Simulation summary

TiWO5 (Pmn21), -1.6% biaxial strain in the (001) plane by DFT-PBE => average volume per atom 13.3 Å³ per atom
19H-SiC, biaxially strained by +1% in the (10-10) plane by DFT-r2SCAN => calculated band gap 2.20 eV; vs lab value: unstrained SiC (8-layer polytype, P63mc): band gap 2.8 eV (optical)
W2MoS6 (Cm), +2.4% biaxial strain in the (001) plane by DFT-PBE => calculated band gap 0.97 eV
Hf2ZrTi2N5 (hafnium zirconium titanium nitride) (Cm, No. 8), biaxially strained by -2.4% in the (010) plane by DFT-PBE (remark: doubtful) => strain energy 26.23 meV per atom
Ta2Be (I4/mcm) by DFT-PBEsol => ρλ product along [001] 7.029 10⁻¹⁶ Ω m²
Ni2GeSi (Pmn21) by SevenNet-0 (machine-learned potential) => Hill-averaged shear modulus GH 31.23 GPa, Hill Young's modulus EH 87.54 GPa, Voigt-Reuss-Hill Poisson ratio ν_VRH 0.402, aggregate compressional wave velocity VP 5.206 km/s, transverse sound velocity vt of the polycrystalline aggregate 2.110 km/s, θD from the mean sound velocity 303.2 K
intermetallic PdNi2 (P-3m1, No. 164) by DFT-PBEsol => θD from the mean sound velocity 426.7 K
SnO2, sheet, +2% uniaxial strain in its plane, at right angles to a shortest lattice vector, other dimensions held by PET-OMat-S (machine-learned potential) => strain energy 4.521 meV per atom, σ2D (uniaxial, tensile positive) 2.359 N/m
WC-type NbN (P-6m2) by PBE+rVV10L => ΔHf -1.28 eV per atom; vs lab value: NbN (phase not stated): formation enthalpy -235.1 kJ/mol (298 K)
face-centered cubic Ru by DFT-PBEsol => c44 272.2 GPa, Voigt-Reuss-Hill Poisson ratio ν_VRH 0.252, aggregate compressional wave velocity VP 7.048 km/s, transverse sound velocity vt of the polycrystalline aggregate 4.057 km/s, θD from the mean sound velocity 562.6 K; vs lab value: Ru (A3, P63/mmc): Debye temperature 580 K; Ru (P63/mmc): longitudinal speed of sound 6728 m/s (polycrystal, 293 K); Ru (hcp, P63/mmc): Poisson's ratio 0.25 (298 K, annealed), transverse speed of sound 3740 m/s, or 3.74 km/s
AuScSn2O6 (Pmm2) by GLLB-SC (remark: doubtful) => hole effective mass (harmonic mean over directions) 2.325 mₑ
pyrite-type GeO2, pressure: 6 GPa by CHGNet 0.3.0+D3(BJ) (machine-learned potential) => average volume per atom 8.7 Å³ per atom; vs lab value: GeO2 (P42/mnm) at ambient pressure: volume 9.21 Å³/atom (diffraction)
Al2Ga3N3As2 (R3m, No. 160) by DFT (LDA) => density ρ 5.139 g cm⁻³, mean nearest-neighbor separation 2.048 Å, lattice parameter a 3.403 Å, lattice parameter c 43.98 Å, average distance from the N site to its 4 nearest neighbors 2.008 Å
intermetallic La3Au4 (R-3, No. 148) by DFT-PBEsol => ΔHf -0.80 eV per atom
ZrTa2NbN4 (P3m1) by DFT-PBE => average DOS within approximately ±0.2 eV of the Fermi level 0.428 states/eV per atom
intermetallic YPb3 (Pm-3m, No. 221), in the CaPb3 lattice by DFT-PBEsol (remark: without LO-TO splitting) => highest Γ-point phonon frequency 115 1/cm
GaAlO3 (gallium aluminum oxide) (P21, No. 4), [100] axis strained uniaxially by +0.75% by DFT-PBE (remark: doubtful) => hole effective mass (harmonic mean over directions) 4.029 mₑ
Sr2TiSnO6 (strontium titanium tin oxide) (I4/m, No. 87), [100] axis strained uniaxially by -1.6% by rigid-ion Morse (force field) (remark: doubtful: this method may have relaxed the cell to another structure than the given one) => strain energy 2.444 meV per atom, stress along the uniaxial loading direction (positive for tension) -3.820 GPa
Cd2Zn2O3S (P4/mmm, No. 123) by DFT-PBE (remark: doubtful) => average DOS within approximately ±0.2 eV of the Fermi level 0.099 states/eV per atom
YPtSb (yttrium platinum antimonide) (F-43m, No. 216), biaxially strained by -1% in the (001) plane by DFT-PBEsol (remark: without LO-TO splitting) => highest Γ-point phonon frequency 192 1/cm
wurtzite CdS, +6.75% [0001]/[1-100] shear strain by CHGNet 0.3.0 (machine-learned potential) => softest optical mode frequency at q = 0 (negative if unstable) 38.64 1/cm
CoZrO3 (cobalt zirconium oxide) (R3c, No. 161), in the MnZrO3 lattice by DFT-PBE => largest atomic spin magnetic moment 2.445 μB
Mg4VN4 (magnesium vanadium nitride) (P-43m, No. 215), biaxially strained by -1.2% in the (110) plane by DFT-HSE06 => net spin moment 0.11 Bohr magnetons per atom
InAlO3 (indium aluminum oxide) (R32, No. 155) by DFT-PBEsol => lattice parameter a 5.188 Å, lattice parameter c 13.59 Å, density ρ 5.969 g cm⁻³, mean nearest-neighbor separation 1.971 Å
Mo2WGeSi5 (Cm, No. 8), uniaxial ε_[010] = -3.6%, ε⊥ = 0 by DFT (LDA) => average DOS within approximately ±0.2 eV of the Fermi level 0.098 states/eV per atom
WVGe2Si2 (P4/mmm, No. 123), biaxially strained by +2% in the (001) plane by optB88-vdW => calculated band gap 0.00 eV
cubic AlN (F-43m, No. 216), [111] axis strained uniaxially by +0.75% by B3PW91 => calculated direct gap Eg,dir 5.824 eV; vs lab value: AlN (F-43m): smallest direct gap 5.93 eV (film, spectroscopic ellipsometry)
ZrTiN2 (zirconium titanium nitride) (P4/mmm, No. 123) by DFT-PBEsol (remark: doubtful: it includes the strain energy of another functional's geometry) => ΔHf -1.87 eV per atom
C3Si5 (Pm) by DFT-PBE => average volume per atom 12.8 Å³ per atom
HfTi2NbN4 (hafnium titanium niobium nitride) (P2/m, No. 10), pressure: 16 GPa by DFT-PBEsol => lattice parameter a 5.210 Å, b lattice parameter 3.005 Å, lattice parameter c 5.227 Å, density ρ 9.098 g cm⁻³, mean nearest-neighbor separation 2.108 Å, shortest bond length from Ti to its first coordination sphere 2.087 Å
YNbO4 (yttrium niobium oxide) (Cmmm, No. 65) by DFT-r2SCAN => ΔHf -3.29 eV per atom
Mg6P3As (R-3m, No. 166) by PET-OMAD-S (machine-learned potential) (remark: without LO-TO splitting) => highest Γ-point phonon frequency 375 1/cm